PET-MAD-S 1.6 (machine-learned potential) gives ZnSnSb2 (I-42d) a lowest optical phonon at the zone centre (negative if imaginary) of 56.84 cm⁻¹. revTPSS predicts that CsCl-type NbRu has a formation energy of -0.17 eV/atom. PW91 gives cubic TiNbCu$_4$ (F-43m) ((001)-plane biaxial strain: +3%) a density of states within about 0.2 eV of the Fermi level of 1.577 states/eV per atom. In the lab, Ni3Sb (Fm-3m) shows a = 6.066 Å (cubic). PBE gives β-Ni$_3$Sb a density of 9.460 g/cm³, a mean distance to the nearest neighbour of 2.570 Å, a lattice constant a of 5.936 Å and a mean distance from the Sb site to its 8 nearest neighbours of 2.570 Å. As measured, WN (P-6m2) has a volume of 10.23 Å³/atom (diffraction). PBE predicts that hexagonal WN (tungsten mononitride) (P6$_3$mc) has a volume of 11.9 Å³/atom. r2SCAN+rVV10 predicts that orthorhombic SrPbRu$_2$O$_6$ (Pmma) (Pmma atomic arrangement with 67% mixed pairs) has a net magnetic moment of 0.40 μB/atom. In the lab, unstrained MgGeO3 (C2/c) shows a volume of 10.88 Å³/atom (293 K, diffraction). r²SCAN gives rhombohedral MgGeO$_3$ (magnesium metagermanate) (R32) ((11-20)-plane biaxial strain: +1.6%) a volume of 9.8 Å³/atom. PBE+SOC predicts that hexagonal Hf$_2$N$_2$S (P6$_3$/mmc) has a mean electron effective mass of 0.45 m_e. PBE predicts that PtHg2GaPb2 (R-3m) (+4.5% shear strain between [0001] and [11-20]) has a mean distance to the nearest neighbour of 2.900 Å, a shortest distance from Hg to its first shell of neighbours of 2.897 Å and a longest distance from Hg to its first shell of neighbours of 3.530 Å. HSE06 predicts that trigonal Al$_2$NP (P3m1) has a calculated smallest direct gap of 0.208 eV. GFN1-xTB (tight binding) predicts that monoclinic In$_6$P$_5$As (Cm) (under uniaxial strain of +2% in the [001] direction) has an energy relative to the unstrained cell of 2.194 meV/atom and a uniaxial stress, positive in tension of 1.343 GPa. PBE+D3 gives cubic BeCl$_2$ (beryllium dichloride) (Fm-3m) (remark: without LO-TO splitting) a highest zone-center phonon frequency of 220 cm-1. SevenNet-0 (machine-learned potential) gives monoclinic Cd$_3$Ga$_2$SnO$_8$ (Cm) ((001)-plane biaxial strain: +2.4%) a volume of 13.6 Å³/atom. In experiments on V3Au (Pm-3m), the volume is 15.57 Å³/atom (diffraction). MACE-MPA-0 (machine-learned potential) predicts that Cr3Si-type V$_3$Au has a volume of 14.6 Å³/atom. rigid-ion Morse (force field) gives wurtzite zinc monoxide ((0001)-plane biaxial strain: +0.75%) an energy relative to the unstrained cell of 0.739 meV/atom and a mean in-plane stress, positive in tension of 1.337 GPa. PBEsol predicts that tetragonal ordered Hf$_{0.75}$Ti$_{0.25}$O$_2$ (P-42m) (same cell size and shape as Hf$_3$ZrO$_8$) has a mean distance to the nearest neighbour of 1.997 Å and a mean distance from the Ti site to its 4 nearest neighbours of 1.870 Å. HSE06@PBE gives monoclinic ordered BiSbSe$_{0.5}$Te$_{2.5}$ (Cm) (under uniaxial strain of +1.5% in the [010] direction) a calculated smallest direct gap of 0.207 eV. When TlI (Cmcm) is measured, the band gap is 2.8 eV. PBE+SOC predicts that cubic TlI (thallous iodide) (Fm-3m) has a calculated smallest direct gap of 1.790 eV. HSE06 gives YLuO3 (R32) a calculated band gap of 6.03 eV. PBE predicts that trigonal Al$_3$As$_2$Sb (P3m1) has a bulk modulus of 59 GPa. As measured, BaCuBi (P63/mmc) at ambient pressure has a volume of 30.43 Å³/atom (diffraction). r²SCAN predicts that hexagonal BaCuBi (P6$_3$/mmc) (pressure: 1 GPa) has a volume of 30.2 Å³/atom. PET-MAD-S 1.6 (machine-learned potential) gives trigonal Cd$_3$SeTe$_2$ (P3m1) (pressure: 1.5 GPa) (remark: without LO-TO splitting) a highest zone-center phonon frequency of 185 cm-1. PBE0@PBE predicts that monoclinic GaAlS$_3$ (Cc) (+1.5% biaxial strain in (001), no Poisson relaxation) has a calculated smallest direct gap of 4.036 eV. Measurements on YFe6Ge6 (Cmcm) find a = 8.116, b = 17.672, c = 5.12 Å (295 K, on the paper's own axes). PBE gives orthorhombic YFe$_6$Ge$_6$ (Cmcm) a lattice constant a of 8.169 Å, a lattice constant b of 17.70 Å and a lattice constant c of 5.115 Å.